{"formula": "NaCaYF6", "sg": "P3", "xc": "GGA-PBEsol", "unit-cell parameter a [Å]": 5.957, "lattice parameter c [Å]": 3.527, "theoretical density [g/cm^3]": 4.075, "average nearest-neighbour interatomic distance [Å]": 2.291}
{"formula": "Mg4RhPd2Au", "sg": "R-3m", "xc": "r²SCAN", "unit-cell parameter a [Å]": 4.469, "lattice parameter c [Å]": 21.92, "theoretical density [g/cm^3]": 8.014, "average nearest-neighbour interatomic distance [Å]": 2.689, "d_min(Rh–first shell) [Å]": 2.670, "distance from Rh to its farthest first-shell neighbor [Å]": 2.717}
{"formula": "FrPtF6", "sg": "R-3m", "case": "-1% biaxial strain in the (0001) plane", "xc": "r²SCAN", "remark": "doubtful: two programs disagree under PBEsol", "unit-cell parameter a [Å]": 5.711, "lattice parameter c [Å]": 16.02}
{"formula": "orthorhombic La-Zn-Al compound LaZnAl", "sg": "No. 46", "xc": "r²SCAN", "unit-cell parameter a [Å]": 4.711, "b lattice parameter [Å]": 7.591, "lattice parameter c [Å]": 7.744, "theoretical density [g/cm^3]": 5.547, "average nearest-neighbour interatomic distance [Å]": 2.821}
{"formula": "tetragonal Nb-In compound Nb5In", "sg": "No. 123", "case": "(001)-plane biaxial strain: +2.4%", "xc": "r²SCAN", "unit-cell parameter a [Å]": 3.498, "lattice parameter c [Å]": 9.345, "theoretical density [g/cm^3]": 8.413, "average nearest-neighbour interatomic distance [Å]": 2.894, "d_min(In–first shell) [Å]": 2.967, "distance from In to its farthest first-shell neighbor [Å]": 3.498}
{"formula": "monoclinic ZnN6 (zinc nitride)", "sg": "No. 14", "case": "+0.75% axial strain in the [010] direction", "xc": "r²SCAN+D3(BJ)", "unit-cell parameter a [Å]": 3.439, "b lattice parameter [Å]": 16.22, "lattice parameter c [Å]": 7.287, "theoretical density [g/cm^3]": 2.625, "average nearest-neighbour interatomic distance [Å]": 1.278, "d_min(Zn–first shell) [Å]": 1.975, "experiment": "ZnN6 (P21/c): a = 3.459, b = 16.261 Å (experimental cell quoted from ICSD 430428, on the paper's own axes)"}
{"formula": "rhombohedral ordered Cd0.75Hg0.25Te", "sg": "No. 160", "case": "at 0.5 GPa", "xc": "HSE", "unit-cell parameter a [Å]": 4.623, "lattice parameter c [Å]": 45.26, "theoretical density [g/cm^3]": 6.233, "average nearest-neighbour interatomic distance [Å]": 2.830, "d_min(Cd–first shell) [Å]": 2.828, "distance from Cd to its farthest first-shell neighbor [Å]": 2.834}
{"formula": "orthorhombic Cu-In compound Cu2In", "sg": "No. 63", "xc": "r²SCAN", "unit-cell parameter a [Å]": 8.822, "b lattice parameter [Å]": 4.727, "lattice parameter c [Å]": 4.307, "theoretical density [g/cm^3]": 8.945, "average nearest-neighbour interatomic distance [Å]": 2.580}
{"formula": "orthorhombic Mo3AlGa2Sb3 (molybdenum aluminum gallium antimonide)", "sg": "No. 42", "case": "(100)-plane biaxial strain: -0.8%", "xc": "r²SCAN", "unit-cell parameter a [Å]": 4.906, "b lattice parameter [Å]": 14.56, "lattice parameter c [Å]": 8.533, "theoretical density [g/cm^3]": 8.931, "average nearest-neighbour interatomic distance [Å]": 2.754, "d_min(Sb–first shell) [Å]": 2.741}
{"formula": "YCu4Ga", "sg": "Cmmm", "xc": "r²SCAN", "unit-cell parameter a [Å]": 5.037, "b lattice parameter [Å]": 8.702, "lattice parameter c [Å]": 4.102, "theoretical density [g/cm^3]": 7.625, "average nearest-neighbour interatomic distance [Å]": 2.570}
{"formula": "tetragonal Si5C3Ge2", "sg": "No. 119", "xc": "GGA-PBEsol", "unit-cell parameter a [Å]": 3.331, "lattice parameter c [Å]": 24.87, "theoretical density [g/cm^3]": 3.871, "average nearest-neighbour interatomic distance [Å]": 2.045}
{"formula": "Cu3Au-type TiPt3", "case": "at 4 GPa", "xc": "r²SCAN", "unit-cell parameter a [Å]": 3.901, "theoretical density [g/cm^3]": 17.70, "average nearest-neighbour interatomic distance [Å]": 2.759, "d_min(Pt–first shell) [Å]": 2.759, "distance from Pt to its farthest first-shell neighbor [Å]": 2.759, "volume change [%]": -1.486, "experiment": "TiPt3 (L1_2, Pm-3m) at ambient pressure: a = 3.916 Å"}